zinc-blende MnS was studied in HSEsol, where its zone-center transverse-optic mode frequency ω$_{TO}$ equals 291 cm⁻¹.

beta-ThSi$_2$ was studied in HSEsol, where its cell parameter a equals 4.082 angstrom and its c-axis length equals 4.133 angstrom. As measured, it has a = 4.136, c = 4.126 Å (AlB2 type, low-temperature form).

Within optB86b-vdW, vulcanite CuTe in Pmmn is found to have an average volume per atom of 22.6 Å³/atom. Measurements on CuTe (Pmmn) find a volume of 22.45 Å³/atom (diffraction).

Within DFT (PBEsol), Rb$_2$In$_2$(Te$_4$O$_{10}$)(TeO$_3$)$_2$ in P$\bar{1}$ is found to have an E$_{form}$ of -1.31 eV atom⁻¹.

chalcopyrite ZnSiP$_2$ in I$\bar{4}$2d was studied in MS2, where its elastic constant C$_{33}$ equals 152 GPa, its elastic constant C$_{44}$ equals 77.8 GPa and its elastic constant C$_{66}$ equals 76.1 GPa.

Within BLYP, Zr2InC MAX phase in P63/mmc is found to have a bulk modulus B$_0$ of 107 GPa. Experiment gives it a bulk modulus of 127 GPa (211 MAX phase, hexagonal, powder, high-pressure XRD in DAC).

GdB$_6$ in Pm$\bar{3}$m was studied in r2SCAN+D4, where its average volume per atom equals 9.8 Å³/atom. Experiment gives it a volume of 9.93 Å³/atom (diffraction).

Within optB88-vdW, CeCoIn$_5$ in P4/mmm (remark: in its own antiferromagnetic order) is found to have a magnetic moment of 0.00 Bohr magnetons per atom.

Within HSE06 with spin-orbit coupling, Zn$_3$In$_2$S$_6$ in P3m1 (using the r2SCAN-rVV10 relaxed structure) is found to have a calculated energy band gap of 0.75 eV. In experiments on it, the optical gap is 2.74 eV (extrapolated as for an indirect gap, at room temperature, by diffuse reflectance, on a powder).

Ba2YCu4O8 in Cmmm was studied in RPBE, where its spin moment at the Cu site equals 0.00 μB.

Zn$_3$As$_2$ in P4$_2$/nmc was studied in BLYP, where its cell parameter a equals 8.654 angstrom and its c-axis length equals 12.328 angstrom. In experiments on Zn3As2 (P42/nmc), a = 8.33, c = 11.78 Å.

2H-SnS$_2$ was studied in optB88-vdW, under hydrostatic pressure, where its bulk modulus B$_0$ equals 26 GPa. When it is measured, the bulk modulus is 29 GPa (berndtite, single crystal, linear P-V fit to 5 GPa, static compression).

SbO$_2$ in Pna2$_1$ was studied in BLYP, where its calculated minimum direct band gap equals 1.76 eV. Measurements on it find a band gap of 3.26 eV (powder, UV-vis absorption at room temperature).

CoB in Pnma was studied in HSE06+D3, where its spin moment at the Co site equals 0.00 μB.

rhombohedral B$_4$C was studied in B3LYP, where its E$_{form}$ equals -0.05 eV atom⁻¹. In experiments on it, the formation enthalpy is -71 kJ/mol (298 K).

BaSnS$_2$ in P2$_1$/c was studied in rev-vdW-DF2, where its E$_{form}$ equals -1.42 eV atom⁻¹.

Within revTPSS, MnNi in P4/mmm is found to have an E$_{form}$ of -0.19 eV atom⁻¹.

tetragonal Ru₂USi₂ in I4/mmm, #139 was studied in PBE0 (remark: without LO-TO splitting), where its highest optical phonon frequency at Γ equals 422 cm⁻¹. In the lab, it shows a highest zone-centre phonon of 434 cm⁻¹ (body-centred tetragonal, single crystal, 300 K, Raman scattering).

Within PBE0, CrB-type YSi in Cmcm is found to have a cell parameter a of 4.272 angstrom, a length of lattice vector b of 10.536 angstrom and a c-axis length of 3.815 angstrom. When it is measured, a = 4.25, c = 3.83 Å (on the paper's own axes).

Within hybrid DFT (HSE06), rock-salt RbF (using the r²SCAN-relaxed structure) (remark: on the structure from r²SCAN, of the electrons alone, at long wavelengths) is found to have a refractive index of 1.41 and a double refraction of 0.000. When RbF (Fm-3m) is measured, the refractive index is 1.346 (at 10000 nm).

Within r2SCAN+D3, AuBe5-type ZrNi$_5$ is found to have a magnetic moment of 0.26 Bohr magnetons per atom.

Gd(NO$_3$)(OH)$_2$ in P2$_1$ was studied in DFT (PBEsol), where its E$_{form}$ equals -1.60 eV atom⁻¹.

LuAg$_2$ in I4/mmm (using the r²SCAN-relaxed structure) was studied in RPA, where its cohesive energy per atom equals 3.46 eV atom⁻¹.

Within DFT (PBE), zircon-type LuVO$_4$ in I4$_1$/amd (remark: the highest polar mode's) is found to have a zone-center transverse-optic mode frequency ω$_{TO}$ of 795 cm⁻¹.